First-principles data

TiNbO4 (F222) by PBEsol+U → calculated energy band gap 0.00 eV
ordered HfS0.5Se1.5 (C2/m, monoclinic), two-dimensional (2D) nanosheet, 3L by r2SCAN → calculated direct band gap 0.816 eV [measured: bulk HfS0.5Se1.5 (alloy, P-3m1): band gap = 1.35 eV (300 K, optical absorption edge)]
LaScNb2O8 (I-4), neutral Cu interstitial, 24-atom cell, from the pure elements by SevenNet-0+D3(BJ) (machine-learned potential) → formation energy E_f 3.51 eV
ordered Ta1.5Nb1.5Ga2 (Amm2, orthorhombic) by PET-OMat-S (machine-learned potential) → modulus of rigidity (Hill average) 101.9 GPa, Young's modulus (Voigt–Reuss–Hill average) 256.1 GPa, VRH Poisson's ratio 0.256
ordered Sn2.5Ge0.5C2 (I-4, tetragonal) by HSE06 → calculated energy band gap 0.79 eV
ZrTi3Mo4Si8 (C2, monoclinic), Zr_Ti^{0} defect (site 1 of 2), simulation box of 32 atoms by PBEsol (remark: doubtful: the result may have an error that comes from the set-up or the analysis) → average outward breathing displacement of the defect's nearest neighbours 0.040 Å
SnGe2SSe2 (P3m1), (11-20) surface, 7.9 Å film by HSE03 → ionization potential 4.97 eV
Pt3Zn, (111)-oriented slab, roughly 9 Å in thickness, outermost Zn sites occupied by Ga by PBEsol → ⟨dNN⟩ 2.708 Å, thickness excluding van der Waals radii 6.784 Å, minimum distance d_min from a substitution site to any atom in the rest of the slab 2.737 Å
Mg2SnSiN4 (100) (I-4, tetragonal), 11.8 Å thick by PBEsol → ionization potential 5.26 eV
MgIn2 (010) (C2/m, monoclinic), 4.3 Å thick by r2SCAN+D3(BJ) → E_vac − EF 3.78 eV
Au2S3 (Fdd2), (010) surface, 3.6 Å film by PBE → ionization potential 5.75 eV
ordered Cs0.5Rb0.5Cl (10-10) (P-3m1, trigonal), 16.0 Å thick by r2SCAN (remark: doubtful: it includes the strain energy of another functional's geometry) → surface energy σ 0.19 J/m2
In3Al3SbP2As3 (P31m), (10-10) surface, 18.6 Å film by r2SCAN → EA 3.77 eV
MnP-type PdGe (Pnma, orthorhombic) by PBEsol → N(E) within ~0.4 eV of EF 0.273 states/eV per atom
MgPbSeTe (R3m, rhombohedral) by LDA (remark: doubtful: it includes the strain energy of another functional's geometry) → enthalpy of formation -0.70 eV atom⁻¹
Hf3C2N (C2/m, monoclinic) by r2SCAN+rVV10 → N(E) within ~0.4 eV of EF 0.173 states/eV per atom